Calculated properties

When hexagonal NbNiCuAl (P-6m2) is calculated with HSE, the formation energy is -0.27 eV per atom.
When hexagonal RbScS2 (P63/mmc) (at the lattice parameters of CsScS2) is calculated with r2SCANh, the calculated lowest direct band-gap energy E_dir is 3.349 eV.
When rhombohedral ZnGeN2 (zinc germanium nitride) (R-3m) (at the lattice parameters of ZnSiN2) is calculated with r²SCAN, the calculated energy gap is 1.88 eV. In experiments on unstrained ZnGeN2 (beta-NaFeO2-type orthorhombic, Pna21), the band gap is 3.4 eV (powder, UV-vis diffuse reflectance).
We ran HSEsol on monoclinic CuHg2GaTe2S2 (C2) and found that its average volume per atom is 25.5 Å³/atom.
We ran r²SCAN on rhombohedral Ba2Rh2Ga (R-3m) and found that its formation energy is -0.48 eV per atom.
When tetragonal Pd3CuGa2 (P4/mmm) is calculated with r2SCAN-L, the formation energy is -0.44 eV per atom.
When orthorhombic MgCdZnS3 (Imm2) is calculated with r²SCAN, the average volume per atom is 22.4 Å³/atom.
When PdIn (R-3m) is calculated with r²SCAN, the DOS within ~0.4 eV of EF is 0.324 states/eV per atom.